First-principles data

Q: What does r2SCAN-L give for CdO [Pm-3m]?
A: The V/N is 12 Å3/atom.
When CdO (Fm-3m) is measured, the volume is 12.95 Å³/atom (diffraction).

Task: estimate the DFT-r2SCAN result for rock-salt SrO.
Answer: V/N 17 Å3/atom
In experiments on SrO (Fm-3m), the volume is 17.19 Å³/atom (298 K, diffraction).

Q: What does DFT-HSE06 give for Ni3Sb2 [Ibam] (-1% biaxial strain in the (001) plane)?
A: The V/N is 15 Å3/atom.

Task: estimate the DFT-r2SCAN result for Ba₂As₂O₇ [C2/m, No. 12].
Answer: V/N 18 Å3/atom

Task: estimate the rVV10 result for C₃H₄I₂O₂ [P2₁/c, No. 14] (P = 1.5 GPa).
Answer: V/N 15 Å3/atom
Experiment gives C3H4I2O2 (P21/c) at ambient pressure a volume of 16.35 Å³/atom (130 K, diffraction).

Task: estimate the DFT-PBEsol result for Y2Ir6B [Fm-3m] (+1% biaxial strain in the (001) plane).
Answer: V/N 15 Å3/atom

Task: estimate the AM05 result for CsKLiSb [P2₁/m, No. 11].
Answer: V/N 39 Å3/atom

Q: What does TM give for Mg₃Be₃Se₅Te [P3m1, No. 156]?
A: The V/N is 22 Å3/atom.

Q: What does r2SCAN+rVV10 give for Sn₂PtTe₆ [P3̄m1, No. 164] ((101̄0) biaxial strain, ε = -2.4%)?
A: The V/N is 29 Å3/atom.

Task: estimate the MACE-MPA-0 (machine-learned potential) result for MgBi4O8 [P-1].
Answer: V/N 16 Å3/atom

Task: estimate the DFT-PBEsol result for K₂MgBr₂Cl₂ [I4/mmm, No. 139].
Answer: V/N 28 Å3/atom

Q: What does DFT-PBEsol give for TaPd [P4/mmm, No. 123]?
A: The V/N is 16 Å3/atom.

Task: estimate the PBEsol+D3(BJ) result for MgCuSTe [P4/mmm, No. 123] (P = 4.5 GPa).
Answer: V/N 18 Å3/atom

Q: What does DFT-r2SCAN give for Lu₅BiTe₄ [Immm, No. 71]?
A: The V/N is 28 Å3/atom.

Q: What does DFT-r2SCAN give for coesite (SiO₂) [C2/c, No. 15] (uniaxially strained by -0.8% along [001])?
A: The V/N is 11 Å3/atom.
As measured, unstrained SiO2 (C2/c) has a volume of 11.45 Å³/atom (diffraction).

Q: What does r2SCAN+D3(BJ) give for C₇H₅IO₂ [P2₁, No. 4] (P = 4.5 GPa)?
A: The V/N is 10 Å3/atom.
When C7H5IO2 (P21) at ambient pressure is measured, the volume is 11.98 Å³/atom (153 K, diffraction).

Q: What does HSE06+D3 give for GaCl₃ [P1̄, No. 2] (P = 8 GPa)?
A: The V/N is 20 Å3/atom.
Experiment gives GaCl3 (C2/m) at ambient pressure a volume of 29.31 Å³/atom (diffraction).

Q: What does DFT-HSE06 give for chalcopyrite ZnSiAs₂ [I4̄2d, No. 122]?
A: The V/N is 22 Å3/atom.

Task: estimate the SevenNet-l3i5 (machine-learned potential) result for TiNbMo₃Al₃ [Pmm2, No. 25].
Answer: V/N 16 Å3/atom

Task: estimate the DFT-PBEsol result for Ag5Pd3Al [Imm2] (-1.2% biaxial strain in the (010) plane).
Answer: V/N 15 Å3/atom

Q: What does PET-OMat-S (machine-learned potential) give for NiZn2Cu5 [Pmmm]?
A: The V/N is 12 Å3/atom.

Task: estimate the DFT (LDA) result for FeCo2PtN [P4/mmm] (-1% biaxial strain in the (001) plane).
Answer: V/N 10 Å3/atom

Task: estimate the rVV10 result for COS [R3m, No. 160] (P = 3 GPa).
Answer: V/N 17 Å3/atom

Task: estimate the DFT-PBEsol result for PtAlIn [P4/nmm, No. 129] (uniaxially strained by +2.25% along [100]).
Answer: V/N 19 Å3/atom

Q: What does Hartree-Fock give for FrRbMnF₅ [Pmmm, No. 47]?
A: The V/N is 23 Å3/atom.

Task: estimate the PET-OMat-S (machine-learned potential) result for Ta3Nb2CrC6 [P3m1] (-4.5% uniaxial strain along [1-100]).
Answer: V/N 11 Å3/atom

Q: What does PET-MAD-S 1.6 (machine-learned potential) give for Sc₃IrRhSn [I4/mmm, No. 139]?
A: The V/N is 19 Å3/atom.

Task: estimate the DFT-PBEsol result for FeIrCuZn [F-43m].
Answer: V/N 13 Å3/atom

Task: estimate the r2SCAN+D3(BJ) result for Ga5Al3TeSe7 [P3m1].
Answer: V/N 25 Å3/atom

Task: estimate the MACE-MPA-0 (machine-learned potential) result for NbCoSi [Imma, No. 74].
Answer: V/N 13 Å3/atom

Task: estimate the DFT-r2SCAN result for MnFe₃Ni₁₂ [P4/mmm, No. 123] (uniaxially strained by +1% along [110]).
Answer: V/N 11 Å3/atom

Task: estimate the PET-OMAD-S (machine-learned potential) result for ZnS [P63mc] (+1.2% uniaxial strain along [11-20]).
Answer: V/N 19 Å3/atom
Experimentally, unstrained ZnS (4-layer polytype, P63mc) has a volume of 19.81 Å³/atom (diffraction).